Simulation summary

Formula & Space group & Case & Theory & Remark & Result & expt. \\
\hline
hafnium germanate(100) surface & Cmmm & 6.5 Å film & optB88-vdW & doubtful: it includes the strain energy of another functional's geometry & surface formation energy 0.90 J m-2 & - \\
IrPd₂NiGe₂(001) surface & P4̄m2 & 6.4 Å film & PBEsol & doubtful: it includes the strain energy of another functional's geometry & surface formation energy 1.40 J m-2 & - \\
β-silicon nitride & - & V_N× (site 1 of 2), 28-atom cell & HSEsol & - & computed widest DOS gap near the Fermi level EF 3.103 eV; computed occupied-unoccupied gap 0.000 eV; total spin moment per cell 1 Bohr magnetons; highest spin moment of any atom 0.108 Bohr magnetons & undoped Si3N4 (cubic spinel, Fd-3m): band gap = 4.8 eV (powder, soft X-ray absorption and emission spectroscopy) \\
gallium arsenide(110) surface & - & 18.3 Å film & HSE06@PBE & - & electron affinity 4.05 eV & electron affinity = 4.07 eV (single crystal, (110) face, photoelectric threshold minus gap) \\
NiCu2Al3 & P-3m1 & (10-10) surface, 7.1 Å film & PBEsol & - & electron work function 4.37 eV & - \\
yttrium nickel borocarbide(100) surface & I4/mmm & 3.5 Å film & CHGNet 0.3.0 (machine-learned potential) & - & surface formation energy 1.20 J m-2 & - \\
CaZnBiF(100) surface & P4/nmm & 8.4 Å film & PBEsol+D3(BJ) & doubtful: it includes the strain energy of another functional's geometry & surface formation energy 0.77 J m-2 & - \\
Sn3Si5 & R3m & neutral Si vacancy (site 3 of 5), 32-atom cell, Si-rich & PET-OMat-S (machine-learned potential) & - & defect formation energy 1.83 eV & - \\
Zr3RhCu2 & Cmmm & (100) surface, 9.1 Å film & PBEsol & - & average nearest-neighbor distance ⟨dNN⟩ 2.684 Å; film thickness measured between the outermost atomic centers 6.979 Å; shortest interatomic distance 2.624 Å & - \\
BiSb₃S₃Te₃ & - & 2D sheet & PBEsol+D3 & - & computed widest DOS gap near the Fermi level EF 0.716 eV; computed occupied-unoccupied gap 0.716 eV & - \\
LiAg(001) surface & I4₁/amd & 6.0 Å film & PBE & - & electron work function 3.28 eV & - \\
WMoTe4 & P-6m2 & I substituting for Te (next to 3 Mo), 1 in 16 & r2SCAN & doubtful: it includes the strain energy of another functional's geometry & energy of substitution 1.08 eV & - \\
ordered AlP₀.₅As₀.₅ & P4̄m2 & V_Al×, 32-atom cell, from the pure elements & RPBE & doubtful: it includes the strain energy of another functional's geometry & defect formation energy 4.24 eV & - \\
Sb3GaS4Te2 & - & sheet & BLYP & doubtful & electron affinity 4.09 eV & - \\
MgGa₃ & P6₃/mmc & V_Mg×, 24-atom cell, Mg-rich & SCAN & doubtful: it includes the strain energy of another functional's geometry & defect formation energy 0.50 eV & - \\
AgRh₃ & Pm3̄m & - & PET-OMat-S (machine-learned potential) & - & transverse acoustic velocity vT in polycrystalline form 2.571 km/s; Debye temperature ΘD from the average sound velocity 348.8 K & - \\